Pd₂Au₂MoTe₅ (space group P3̄) by r2SCAN+rVV10 → mean atomic volume 23.7 Å3/atom
TaWS₄ (space group Pmma), spin-restricted by r2SCAN+rVV10 → mean atomic volume 18.8 Å3/atom
Sr₅GeAs₂ (space group C2/c) by r²SCAN → mean atomic volume 33.5 Å3/atom
Cr5B4 (space group Cmcm) by r²SCAN → mean atomic volume 8.9 Å3/atom
GdIBr (space group P6₃mc) by r2SCAN+rVV10 → mean atomic volume 33.0 Å3/atom
K₅Ti₆Te₁₂ (space group C2/m) by r2SCAN+rVV10 → mean atomic volume 30.3 Å3/atom
BiGaO2(CO3) (space group Pnma) by r²SCAN → mean atomic volume 11.7 Å3/atom
V₃Cr₅Ag₂ (space group P4mm) by r²SCAN → mean atomic volume 14.2 Å3/atom
CsK₂Si₂NH₄F₂₀ (space group P1) by r²SCAN → mean atomic volume 15.0 Å3/atom
SrSn₆ (space group R3̄m) by r2SCAN+rVV10 → mean atomic volume 34.0 Å3/atom
GaNbSbO₅ (space group P2₁/c) by r2SCAN+rVV10 → mean atomic volume 12.9 Å3/atom
Mn₄N₃ (space group C2/m) by r²SCAN → mean atomic volume 10.2 Å3/atom
MgZrSnO₄ (space group P2₁/c) by r2SCAN+rVV10 → mean atomic volume 13.8 Å3/atom
MnInSi (space group P2₁) by r²SCAN → mean atomic volume 16.8 Å3/atom
MoF₃ (molybdenum trifluoride) (space group R3̄c) by r2SCAN+U → mean atomic volume 14.2 Å3/atom [lab value: volume 14.10 Å³/atom (diffraction)]
LaSc₃O₆ (space group Pc) by r²SCAN → mean atomic volume 12.5 Å3/atom